Simulation summary

crystal & symmetry & system & theory & remark & result & lab value \\
\hline
(100)-oriented HfTa2Al2 surface & P4/mbm & 10.7 Å thick film & r²SCAN+SOC & - & density of states within about 0.2 eV of the Fermi level 0.825 states/eV per atom & - \\
NbMnPd2 & P4/mmm & Mo-on-Nb substitution (Mo_Nb), substitution level 1/8 & PBEsol & doubtful & density of states within about 0.4 eV of the Fermi level 0.529 states/eV per atom; spin polarisation near the Fermi level -62.09 %; net spin moment of the cell 13.92 μB; largest spin moment on one atom 2.650 μB & - \\
Fr2PdBr6 & Fm-3m & neutral Br vacancy, 36-atom cell & HISS & - & calculated widest gap near the Fermi level 1.787 eV; calculated gap between filled and empty levels 1.787 eV; net spin moment of the cell 1 μB; largest spin moment on one atom 0.487 μB & - \\
(100)-oriented Mn3Fe4 surface & I4mm & 3.7 Å thick film & PBEsol & doubtful & magnetic moment 2.07 μB per atom & - \\
YCo2Si2 & I4/mmm & - & r2SCAN & - & lattice constant a 3.853 Å; lattice constant c 9.718 Å; density 6.053 g/cm³; mean distance to the nearest neighbour 2.404 Å; shortest distance between two atoms 2.254 Å & a = 3.888, c = 9.734 Å (powder, X-ray diffraction) \\
Sc3HfPd4 & R-3m & (11-20) surface, 9.3 Å film & mTASK & - & work function 2.89 eV & - \\
InMnVF6 & P312 & neutral vanadium interstitial, 27-atom supercell, elemental reference states & r²SCAN+rVV10 & doubtful: the reference from which the result counts may be unsound & formation energy -0.61 eV & - \\
Nb5Cr & Cmmm & - & PBEsol & - & formation energy 0.06 eV per atom & - \\
V4Cr5 & I4/mmm & - & LDA & doubtful: it includes the strain energy of another functional's geometry & formation energy -0.06 eV per atom & - \\
pyrophyllite dehydroxylate (Al2Si4O11) & - & 2D sheet, 1-layer slab & LDA & - & calculated smallest direct gap 4.405 eV & - \\
CsNaZnS2 & - & (001) slab, roughly 8 angstroms thick, using the ordered phase's crystallographic axes & PBEsol & - & ionization energy 4.37 eV & - \\
Cs2CuAuCl2Br4 & I4/mmm & neutral Br monovacancy (V_Br), periodic cell with 30 atoms & HSE06 & - & calculated widest gap near the Fermi level 2.122 eV; calculated gap between filled and empty levels 0.934 eV; net spin moment of the cell 1 μB; largest spin moment on one atom 0.522 μB & - \\
Tl2TiCl2Br4 & C2/m & (001) surface, 11.7 Å film & PBEsol & - & calculated smallest direct gap 1.635 eV & - \\
Pb3Sn2S5 & C2/m & - & PBEsol & doubtful: it relaxed to a cell whose proportions differ from the given one's by over 8% & volume 24.9 Å³ per atom & - \\
Ta5Ru & C2/m & - & LDA & - & calculated band gap 0.00 eV & - \\
Mg3Y2Si3N8 & Pm & Al-on-Si substitution (Al_Si) (site 2 of 2), substitution level 1/6 & r²SCAN+rVV10 & doubtful: it includes the strain energy of another functional's geometry & substitution energy 1.29 eV & - \\